DFT results

Compound & Symmetry & measured & Functional & Result \\
\hline
Sr$_{2}$NiH$_{4}$ & #12 & - & r²SCAN & r2SCAN high-frequency relative permittivity 5.88 \\
LiBC & #194 & - & AFQMC on cohesion (against r²SCAN) & cohesive energy correction ΔE$_{coh}$ from AFQMC -0.09 eV/atom \\
Ag$_{5}$Fe$_{3}$In$_{2}$S$_{10}$ & #6 & - & r²SCAN & highest magnetic moment on any atom 3.46 μB; magnetisation μ$_{0M}$ 0.00 T; energy of the lowest non-ferromagnetic order relative to the ferromagnetic state -382 meV per magnetic atom \\
Sr$_{2}$AsI & #166 & - & r²SCAN & ΔE$_{f}$ -1.70 eV/atom \\
GaSe3S3Br3 & C2/m & - & r²SCAN+D4 & calculated lowest direct bandgap 2.13 eV \\
SrZr$_{2}$N$_{2}$Br$_{4}$ & #11 & - & HSE & calculated bandgap 2.76 eV \\
YTaOs & #129 & - & GGA-PBE & V/N 22.3 Å³ per atom \\
Ta$_{6}$Ni$_{16}$Be$_{7}$ & #225 & - & r²SCAN & magnetization M 0.00 Bohr magnetons per atom \\
NaMgIrH$_{6}$ & #156 & - & r²SCAN & V/N 10.2 Å³ per atom \\
Cu$_{2}$Mn$_{3}$O$_{8}$ & #12 & volume 10.04 Å³/atom (diffraction) & r²SCAN & V/N 11.0 Å³ per atom \\
RbNaPdH$_{2}$ & #107 & - & r²SCAN & magnetization M 0.00 Bohr magnetons per atom \\
Hg$_{3}$Se$_{2}$Br$_{2}$ & #199 & - & r²SCAN+rVV10 & magnetization M 0.00 Bohr magnetons per atom \\